DFT results

[QSGW with the vertex] Sn2SeS (Pmc2_1): vertex-corrected QSGW band gap = 1.12 eV, vertex-corrected QSGW direct band gap = 1.44 eV
[QSGW with the vertex] GaInCs2F6 (Fm-3m): vertex-corrected QSGW band gap = 7.30 eV, vertex-corrected QSGW direct band gap = 7.63 eV
[QSGW with the vertex] normal spinel magnesium orthostannate: vertex-corrected QSGW band gap = 5.68 eV, vertex-corrected QSGW direct band gap = 5.68 eV
[QSGW with the vertex] In2CaP2 (R-3m): vertex-corrected QSGW band gap = 1.47 eV, vertex-corrected QSGW direct band gap = 1.61 eV
[QSGW with the vertex] cadmium silicon diphosphide (CdSiP2) (Pna2_1): vertex-corrected QSGW band gap = 2.54 eV, vertex-corrected QSGW direct band gap = 2.64 eV; vs measured: CdSiP2 (I-42d): band gap = 2.2 eV; CdSiP2 (chalcopyrite, I-42d): smallest direct gap = 2.75 eV (300 K, A, B, C transitions unresolved, electroreflectance)
[QSGW with the vertex] orthorhombic silicon(IV) selenide: vertex-corrected QSGW band gap = 3.59 eV, vertex-corrected QSGW direct band gap = 3.83 eV; vs measured: SiSe2 (phase not stated): band gap = 2.4 eV
[QSGW with the vertex] GaCdMgLiO4 (Pc): vertex-corrected QSGW band gap = 5.74 eV, vertex-corrected QSGW direct band gap = 5.74 eV
[QSGW with the vertex] 1T-HfS2 (P-3m1): vertex-corrected QSGW band gap = 2.25 eV, vertex-corrected QSGW direct band gap = 3.12 eV; vs measured: band gap = 1.96 eV (1T octahedral layered)
[QSGW with the vertex] SnSr3Te4 (R3m): vertex-corrected QSGW band gap = 1.58 eV, vertex-corrected QSGW direct band gap = 1.58 eV
[QSGW with the vertex] BiK3O3 (I-43m): vertex-corrected QSGW band gap = 5.88 eV, vertex-corrected QSGW direct band gap = 5.90 eV
[QSGW with the vertex] TiK2N2 (Ibam): vertex-corrected QSGW band gap = 3.59 eV, vertex-corrected QSGW direct band gap = 3.59 eV
[QSGW with the vertex] lithium selenogallate (LiGaSe2) (Pna2_1): vertex-corrected QSGW band gap = 3.97 eV, vertex-corrected QSGW direct band gap = 3.97 eV; vs measured: band gap = 3.65 eV (single crystal, 298 K), band gap = 3.57 eV